First-principles data

PBEsol gives Ga2B2P3Sb (R3m, no. 160) a V/N of 17.4 A^3/atom. PBEsol gives Al10RhCuNi8 (I4/mmm, no. 139) a V/N of 12.0 A^3/atom. PET-OMAD-S+D3(BJ) (machine-learned potential) gives CClP (I4mm, no. 107) (at 1.5 GPa) a V/N of 24.7 A^3/atom. r2SCAN predicts that Au5Nb (Cmmm, no. 65) (+1% biaxial strain parallel to (001)) has a V/N of 17.7 A^3/atom. r2SCAN gives manganese aluminum (MnAl) (P4/mmm, no. 123) (under uniaxial strain of +1.5% in the [110] direction) a V/N of 13.5 A^3/atom. PET-OMAD-S (machine-learned potential) gives ZnMo (I4/mmm, no. 139) (-1% biaxial strain parallel to (100)) a V/N of 14.4 A^3/atom. rev-vdW-DF2 predicts that antimony(III) telluride (Sb2Te3) (P-3m1, no. 164) (under uniaxial strain of +2% in the [1-100] direction) has a V/N of 33.8 A^3/atom. Measurements on unstrained Sb2Te3 (R-3m) find a volume of 31.97 Å³/atom (302 K, diffraction). SevenNet-l3i5 (machine-learned potential) predicts that copper(II) hexafluorozirconate (CuZrF6) (P-1, no. 2) has a V/N of 16.2 A^3/atom. PBEsol predicts that LiTi2PbO6 (C2/c) has a V/N of 13.6 A^3/atom. EAM (force field) predicts that AgAu (I4_1/amd, no. 141) (I41/amd symmetry prior to optimization) has a V/N of 16.7 A^3/atom. rev-vdW-DF2 predicts that CuHS (Aem2, no. 39) has a V/N of 15.4 A^3/atom. PET-MAD-S 1.6 (machine-learned potential) predicts that CdPbSTe (R3m, no. 160) (at 1.5 GPa) has a V/N of 26.6 A^3/atom. HSE06 predicts that GeAs2S2Te2 (Pmm2, no. 25) (at 0.5 GPa) has a V/N of 24.9 A^3/atom. LDA gives CdZnCaSO6 (R3, no. 146) (remark: doubtful: the cells may differ in a second way, such as a distortion that only some of them made, so their differences needn't come from the stated change) a V/N of 10.3 A^3/atom. HSE06 gives Pt2U (Cmcm, no. 63) (remark: doubtful) a V/N of 19.7 A^3/atom. In experiments on it, the volume is 18.61 Å³/atom (diffraction). HSE06+D3 gives HfS2I2 (P-1, no. 2) a V/N of 31.2 A^3/atom. HSE06 predicts that trüstedtite (trinickel tetraselenide) (+1.5% biaxial strain parallel to (001)) has a V/N of 17.4 A^3/atom. Experimentally, unstrained Ni3Se4 (C2/m) has a volume of 16.79 Å³/atom (diffraction). PBEsol predicts that CaFe4Sb12 (Im-3) (spins alternating (110) planes) has a V/N of 21.9 A^3/atom. r2SCAN predicts that Cu2SrO2 (I4_1/amd, no. 141) (-1.5% biaxial strain parallel to (100)) has a V/N of 14.5 A^3/atom. rVV10 gives C10H8Br2Cl2N2Pd (P-1, no. 2) (at 0.5 GPa) a V/N of 13.2 A^3/atom. In the lab, C10H8Br2Cl2N2Pd (P-1) at ambient pressure shows a volume of 14.00 Å³/atom (150 K, diffraction). MACE-MPA-0 (machine-learned potential) predicts that Al2Ti6C (Fm-3m, no. 225) has a V/N of 15.3 A^3/atom. HSE06 gives Ag2HgSiS4 (Pmn21) a V/N of 22.6 A^3/atom. r2SCAN predicts that stannite ZnAg2SiSe4 (-1% biaxial strain parallel to (001)) has a V/N of 23.9 A^3/atom. PET-OMAD-S (machine-learned potential) gives V3Si4Ge2 (C2, no. 5) a V/N of 13.0 A^3/atom.